Simulation summary

Q: What does PBEsol give for the neutral Ge self-interstitial (Geᵢ) in ordered Ge₀.₇₅Si₀.₂₅ in No. 156 (36-atom cell, Ge-rich) (remark: doubtful)?
A: The defect formation energy is 2.6 eV.

Task: estimate the PBEsol result for ordered Mg₀.₂Zn₀.₈O in No. 8.
Answer: energy of formation -1.7 eV/atom

Q: What does r²SCAN+D3(BJ)-ATM give for ordered Ge₀.₅Si₀.₅O₂ in No. 3?
A: The mean electronic relative permittivity is 2.637 and the long-wavelength refractive index (mean over directions) is 1.624.

Task: estimate the PBEsol result for TiTa2Si6 in C222.
Answer: energy of formation -0.6 eV/atom

Task: estimate the PBE result for zinc-blende CdS in No. 216.
Answer: lattice constant a 5.937 Å, density 4.585 g/cm³, mean distance to the nearest neighbour 2.571 Å and mean distance from S to its 4 nearest neighbours 2.571 Å
In experiments on CdS (F-43m), a = 5.833 Å (zincblende) and the density is 4.87 g/cm³ (β, zincblende).

Q: What does PBE give for a simple cubic Ge(0 0 1) slab (8.1 Å film)?
A: The density of states within about 0.2 eV of the Fermi level is 0.623 states/eV per atom.

Task: estimate the r²SCAN+D3(BJ) result for N substituting for S (N(S)) (next to 3 Nb) in NbSSeTaTe₂ in No. 156 (1 in 6).
Answer: lattice constant a 3.528 Å, lattice constant c 26.57 Å, mean distance from the doped site to its 3 nearest neighbours 2.030 Å and change in volume per atom -0.714 %

Task: estimate the PBE+D3 result for an AgCuGeSe₃(0 1 0) slab in No. 8 (6.2 Å film).
Answer: ionization energy 4.9 eV

Q: What does PBE give for an ordered PdSn₀.₅Ge₀.₅(1 0 0) slab in No. 31 (7.1 Å film) (remark: doubtful: it includes the strain energy of another functional's geometry)?
A: The surface energy is 1.0 J/m2.

Task: estimate the r2SCAN result for Al₃As₈Ga₂In₃ in No. 6 (remark: doubtful: it includes the strain energy of another functional's geometry).
Answer: energy of formation -0.5 eV/atom

Q: What does LDA give for a sheet of CdI2-type Se₂Sn (1 layer)?
A: The electron affinity is 5.5 eV.
When Se2Sn (P-3m1) is measured, the electron affinity is 5.18 eV (n-type).

Q: What does LDA give for BaBr₃Fe₄P₃Sr in No. 38?
A: The net moment is 0.8 μB/atom.

Task: estimate the MACE-MPA-0 (machine-learned potential) result for a FeO₄Ta(0 0 1) slab in No. 14 (5.1 Å film) (remark: not the ground state).
Answer: surface energy 0.9 J/m2

Task: estimate the r2SCAN result for the (0001) surface of Te in P3121 (8.0 Å film).
Answer: mean distance to the nearest neighbour 2.658 Å, distance between the film's outermost nuclei 5.160 Å and shortest distance between two atoms 2.658 Å

Q: What does PBE give for a neutral In-on-Ga antisite (site 2 of 2) in InGa2AlO6 in R3 (40-atom cell, from the pure elements)?
A: The defect formation energy is 1.3 eV.

Task: estimate the PBE result for an ordered Ta₀.₅Nb₀.₅N(1 0 0) slab in No. 44 (8.9 Å film).
Answer: surface energy 3.0 J/m2

Task: estimate the LDA result for an ordered Mg₀.₅Cd₀.₅Te(112̄0) slab in No. 160 (9.3 Å film).
Answer: calculated smallest direct gap 1.723 eV

Q: What does PBE give for a neutral La vacancy defect (Vac(La)) in BLaNNi in No. 129 (32-atom cell)?
A: The mean outward shift of the defect site's first shell of neighbours is 0.023 Å and the largest shift of a host atom is 0.211 Å.

Q: What does PBE give for an IrMgMn₂(1 0 0) slab in No. 40 (9.0 Å film) (remark: not the ground state)?
A: The net moment is 2.0 μB/atom.

Q: What does PBE give for a NbSi₆Ta₂(0 0 1) slab in No. 21 (19.8 Å film)?
A: The mean distance to the nearest neighbour is 2.590 Å, the distance between the film's outermost nuclei is 17.79 Å and the shortest distance between two atoms is 2.544 Å.

Q: What does LDA give for the (111) surface of vacancy-ordered double perovskite Rb2SnBr6 in Fm-3m (12.7 Å film) (remark: doubtful: it includes the strain energy of another functional's geometry)?
A: The surface energy is 0.1 J/m2.

Task: estimate the PBEsol result for Fe₅Ni₃ in No. 21 (under +2% of biaxial strain in the (001) plane ({110} on the underlying cubic axes)).
Answer: lattice constant a 5.027 Å, lattice constant b 7.319 Å and lattice constant c 4.874 Å

Q: What does PET-OMat-S+D3(BJ) (machine-learned potential) give for an ordered InP₀.₅As₀.₅(1 1 0) slab in No. 122 (4.3 Å film)?
A: The surface energy is 0.6 J/m2.

Q: What does r2SCAN give for a CHf₂Si(1 0 0) slab in No. 31 (9.6 Å film)?
A: The work function is 4.1 eV.

Q: What does LDA give for the (110) surface of zinc-blende GaP in F-43m (7.8 Å film)?
A: The ionization energy is 5.5 eV.
Experiment gives the (110) surface of GaP (F-43m) an ionisation energy of 6.01 eV ((110) face).

Task: estimate the r2SCAN result for Li₂Mn₃NbO₈ in No. 12.
Answer: largest spin moment on one atom 3.354 μB

Q: What does SevenNet-l3i5 (machine-learned potential) give for Zr5CN4 in I4/mmm?
A: The energy of formation is -1.6 eV/atom.

Q: What does PBEsol give for a Bi₂Se₃(0 1 0) slab in No. 62 (4.1 Å film)?
A: The ionization energy is 5.6 eV.

Task: estimate the BLYP result for a neutral Cr vacancy defect (Vac(Cr)) in CrN in No. 139 (32-atom cell, Cr-rich) (remark: doubtful: it includes the strain energy of another functional's geometry).
Answer: defect formation energy 0.2 eV

Task: estimate the PBE result for a fct FePt(1 1 0) slab (11.4 Å film).
Answer: density of states within about 0.2 eV of the Fermi level 0.871 states/eV per atom and largest spin moment on one atom 3.098 μB

Q: What does PBE+D3(BJ) give for a sheet of AsHg₃ISSe₃ in No. 186 (2 layers)?
A: The cleavage energy is 0.4 J/m2.

Task: estimate the HSE06 result for the (100) surface of Al3Sb2P in I-4m2 (8.5 Å film).
Answer: electron affinity 4.0 eV